First-principles data

MgZr2Pt9 (space group P4/mmm), -1% biaxial strain in the (110) plane
functional: r²SCAN+D3(BJ)+SOC
mean density of states in a window of roughly ±0.4 eV centred on E_F: 0.505 states/eV per atom

Hf4TiC5 (space group R-3m), on the lattice of Ta4TiC5
functional: r²SCAN+rVV10
mean density of states in a window of roughly ±0.2 eV centred on E_F: 0.128 states/eV per atom

cubic Ni7Mg (space group Fm-3m)
functional: MACE-MPA-0 (machine-learned potential)
ΔH_f: -0.02 eV/atom

orthorhombic AgCu4NiSn2 (space group Pmm2)
functional: PBEsol
mean atomic volume: 14.3 Å^3/atom

hexagonal Co3Cu (space group P-6m2), (0001) in-plane biaxial strain of -0.8%
functional: PBEsol
unit-cell parameter a: 2.441 angstrom
c: 8.120 angstrom
ρ: 9.521 g/cm^3
⟨d_NN⟩: 2.422 angstrom
minimum first-shell coordination distance d_min of Cu: 2.441 angstrom
maximum distance from Cu to its first-shell neighbors: 2.528 angstrom

orthorhombic Cd3CaO4 (space group Cmmm), (001) in-plane biaxial strain of +1%
functional: B1WC
calculated energy gap: 1.35 eV

Ir4Bi4TeS3 (space group R3)
functional: revPBE0
calculated energy gap: 1.80 eV

trigonal TaMoSi2C4 (space group P3m1)
functional: r2SCAN
remark: doubtful: it includes the strain energy of another functional's geometry
ΔH_f: 0.03 eV/atom

orthorhombic Zr4N (space group Cmce)
functional: PBEsol
calculated energy gap: 0.00 eV

orthorhombic CoGe2 (space group Cmce)
functional: vdW-DF2
mean density of states in a window of roughly ±0.4 eV centred on E_F: 0.466 states/eV per atom

rhombohedral Mn2Cr3AlS8 (space group R-3m)
functional: HSE06
mean atomic volume: 18.6 Å^3/atom

trigonal Pb2CdBr6 (space group P-31m), -0.5% uniaxial deformation along [11-20]
functional: DSH
calculated energy gap: 4.38 eV

orthorhombic Li8SnPbO8 (space group Amm2), cell parameters taken from Li8SnGeO8
functional: HSE06
calculated energy gap: 3.68 eV

AmS2 (space group P21/m)
functional: PBEsol
remark: not the ground state
⟨d_NN⟩ (Am site, 9-fold coordination): 2.842 angstrom

rhombohedral LuYAsSb (space group R3m)
functional: optB88-vdW
mean density of states in a window of roughly ±0.2 eV centred on E_F: 0.144 states/eV per atom

hexagonal WMoN2 (space group P-6m2)
functional: PBEsol+DMFT
long-time d-shell moment in the paramagnet (maximum over sites): 0.111 μ_B
largest instantaneous d-electron local moment: 1.714 μ_B
quasiparticle mass enhancement factor m*/m_b: 1.088

MoNi9Bi2 (space group P4/mmm)
functional: r2SCAN
mean atomic volume: 13.1 Å^3/atom

Ba6MgPbO2 (space group Fm-3m), -1% biaxial strain in the (001) plane
functional: MS0
mean density of states in a window of roughly ±0.2 eV centred on E_F: 0.879 states/eV per atom

CuAu-type InGaP2, (001) in-plane biaxial strain of +1.2%
functional: PBEsol
remark: doubtful
total (electronic + ionic) dielectric constant: 14.3

Sc5Ag4Al (space group P4/mmm)
functional: OFR2
mean atomic volume: 19.4 Å^3/atom

rhombohedral CuScSeTe (space group R3m)
functional: r2SCAN
ρ: 4.833 g/cm^3
⟨d_NN⟩: 2.578 angstrom
unit-cell parameter a: 4.343 angstrom
c: 19.88 angstrom
⟨d_NN⟩ (Sc site, 4-fold coordination): 2.653 angstrom

cubic Hf3N4
functional: rMS-RPBEl
calculated direct band gap: 1.121 eV
experiment: band gap 1.8 eV (at an unstated temperature, by x-ray absorption and emission)

cubic ZrIrCuIn (space group F-43m)
functional: optPBE-vdW
mean density of states in a window of roughly ±0.2 eV centred on E_F: 0.724 states/eV per atom
average Fermi velocity: 3.641 10⁵ m/s
Voigt–Reuss–Hill shear modulus: 36.33 GPa
isotropic Young's modulus in the Voigt–Reuss–Hill (VRH) scheme: 100.8 GPa
elastic tensor component C11: 169.5 GPa
elastic tensor component C12: 137.7 GPa

rhombohedral ScHf2Fe9 (space group R-3m), (0001) in-plane biaxial strain of +3%
functional: r2SCAN
mean density of states in a window of roughly ±0.4 eV centred on E_F: 0.536 states/eV per atom
near-E_F spin polarization: -22.82 %
maximum local spin moment: 2.533 μ_B

orthorhombic NiAl (space group Pmmn)
functional: PBEsol
ΔH_f: -0.62 eV/atom
experiment: NiAl (Pm-3m): formation enthalpy -120 kJ/mol (give or take 0.041, by oxide melt solution calorimetry)

RbKHgSb (space group P63mc)
functional: PET-OMAD-S (machine-learned potential)
Debye temperature Θ_D from the average sound velocity: 105.2 K

cubic PdF2 (space group Fm-3m)
functional: vdW-DF2
mean atomic volume: 13.5 Å^3/atom
experiment: PdF2 (P42/mnm): volume 13.64 Å³/atom (diffraction)

monoclinic Ni5Co2Pt4 (space group Cm)
functional: EAM (force field)
remark: without LO-TO splitting
highest phonon wavenumber at q = 0 (without LO–TO splitting): 268 cm^-1

trigonal Sr2MgH6 (space group P-3m1), -1% uniaxial deformation along [11-20]
functional: mBEEF
mean atomic volume: 12.5 Å^3/atom

β-acetonitrile (C2H3N), under 1 GPa
functional: HSE06+D3
CBM effective mass: 1.11 m0

V2RuNi3 (space group P4/mmm)
functional: PBEsol
mean atomic volume: 11.6 Å^3/atom

Ca8Zn6CdGa (space group Cmmm)
functional: r2SCAN
ρ: 3.741 g/cm^3
⟨d_NN⟩: 3.169 angstrom
⟨d_NN⟩ (Ga site, 8-fold coordination): 3.162 angstrom